{"formula": "orthorhombic MnNiO₂", "sg": "No. 65", "case": "with the lattice vectors of MgNiO₂", "xc": "HSE06 hybrid DFT", "highest spin magnetic moment among all atomic sites [Bohr magnetons]": 4.346}
{"formula": "orthorhombic GdScO₃", "xc": "HSE06 hybrid DFT", "highest spin magnetic moment among all atomic sites [Bohr magnetons]": 6.931}
{"formula": "tetragonal Rb₂VF₄", "sg": "No. 139", "xc": "WC", "highest spin magnetic moment among all atomic sites [Bohr magnetons]": 2.670}
{"formula": "tetragonal NaErO₂", "sg": "No. 141", "xc": "HISS", "highest spin magnetic moment among all atomic sites [Bohr magnetons]": 2.973}
{"formula": "Cu2RuBr6", "sg": "R-3", "xc": "TM", "highest spin magnetic moment among all atomic sites [Bohr magnetons]": 0.670}
{"formula": "monoclinic AuMnO₂", "sg": "No. 12", "case": "with the lattice vectors of AgMnO₂", "xc": "HSE06 hybrid DFT", "highest spin magnetic moment among all atomic sites [Bohr magnetons]": 3.537}
{"formula": "tetragonal KCoO₂", "sg": "No. 129", "case": "-2% (001) biaxial strain", "xc": "DFT-LDA", "remark": "not the ground state", "highest spin magnetic moment among all atomic sites [Bohr magnetons]": 2.836}
{"formula": "KGdTe2", "sg": "R-3m", "case": "-0.8% uniaxial strain along [0001]", "xc": "r2SCAN0", "highest spin magnetic moment among all atomic sites [Bohr magnetons]": 6.855}
{"formula": "trigonal LiOsF₆", "sg": "No. 149", "xc": "DD-PBE0", "highest spin magnetic moment among all atomic sites [Bohr magnetons]": 2.430}
{"formula": "trigonal Cd₂Mn₂SeTe₃", "sg": "No. 156", "xc": "HSE06 hybrid DFT", "remark": "not the ground state", "highest spin magnetic moment among all atomic sites [Bohr magnetons]": 4.554}
{"formula": "rhombohedral Mn₂YBiO₆", "sg": "No. 146", "case": "with the lattice vectors of Mg₂YBiO₆", "xc": "r2SCAN+rVV10", "highest spin magnetic moment among all atomic sites [Bohr magnetons]": 3.901}
{"formula": "Fe2As2O7", "sg": "C2/m", "case": "on the lattice of Fe2P2O7", "xc": "r2SCAN meta-GGA", "highest spin magnetic moment among all atomic sites [Bohr magnetons]": 3.510}
{"formula": "cubic Mg₃NiO₄", "sg": "No. 221", "case": "+3% axial strain in the [110] direction", "xc": "r2SCAN+rVV10", "highest spin magnetic moment among all atomic sites [Bohr magnetons]": 1.575, "strain energy per atom [meV per atom]": 7.781, "σ (uniaxial, tension positive) [GPa]": 8.937}
{"formula": "TiCrNiAl", "sg": "F-43m", "case": "+2.4% uniaxial strain along [001], other dimensions held", "xc": "LAK", "highest spin magnetic moment among all atomic sites [Bohr magnetons]": 3.747}
{"formula": "CdI2-type VI₂", "case": "+1.5% axial strain in the [11̄00] direction", "xc": "DD-RSH-CAM", "highest spin magnetic moment among all atomic sites [Bohr magnetons]": 2.855}
{"formula": "NiWO4", "sg": "P2/c", "xc": "TPSS", "remark": "not the ground state", "highest spin magnetic moment among all atomic sites [Bohr magnetons]": 1.585, "observed": "ordered moment = 2.25 μB (for Ni, by neutron diffraction, on a single crystal)"}